Computed values

With PW91, we obtain for ilmenite lithium niobate a bulk modulus B of 83 GPa. Measurements on LiNbO3 (R3c) find a bulk modulus of 115.4 GPa (single crystal, 298 K, constant E, Reuss value from measured single-crystal elastic constants). With vdW-DF-C09, we obtain for a sheet of SbVN2Cl2 in R3m (2 layers) (remark: doubtful) a work function Φ of 5.63 eV. Calculations on Al₃GaP₃As in Cm with r²SCAN yield a maximum phonon frequency at Γ (simulation cell) of 439.1 cm^-1 and a mixing enthalpy with respect to Cm Ga₄P₃As and Cm Al₄P₃As of 5.830 meV atom⁻¹. With GGA-PBE, we obtain for the (110) surface of TiPd2Zn in P4/mmm (4.6 Å film) a work function Φ of 3.90 eV. Calculations on Ca₃Au intermetallic in Pnma with r²SCAN (remark: doubtful: it includes the strain energy of another functional's geometry) yield a formation energy of -0.50 eV per atom. Calculations on an atomically thin sheet of BiSbS₃ in Cm (layer count 2) with PBE+D3(BJ) (remark: doubtful) yield an electron affinity χ of 5.32 eV. With PW91, we obtain for a (101̄0)-oriented slab of Fe₂Ni intermetallic (approx. thickness: 10 Å, orientation: {211} (parent cubic basis)) a magnetization M of 2.01 μ_B/atom. With HSE06@PBE, we obtain for M'-YTaO4 in P2/c a calculated direct gap Eg,dir of 6.372 eV. As measured, YTaO4 (C2/c) has an optical gap of 5.0 eV (single crystal, absorption edge from Tauc plots of polarized transmittance). With PET-MAD-S 1.6 (machine-learned potential), we obtain for a (010) slab of niobium vanadium oxide NbVO₅ in Cm (thickness t = 5.6 Å) a surface formation energy of 0.55 J/m^2. Calculations on a neutral aluminum vacancy defect in B2 cobalt aluminide in Pm3̄m (32-site supercell, μ_Al at the Al-rich limit) with GGA-PBEsol yield an E_form of 3.40 eV. With GGA-PBEsol, we obtain for the (110) surface of LiGe in I41/a (10.5 Å film) a DOS within ~0.2 eV of EF of 0.275 states/eV per atom. With GGA-PBEsol, we obtain for a sheet of NbWTe4 an a-axis length of 3.533 Å, a unit-cell parameter b of 6.126 Å, a mean nearest-neighbour distance of 2.729 Å, a distance between the outermost atomic planes of 3.838 Å and an avg. distance from Te to its 3 NNs of 2.753 Å.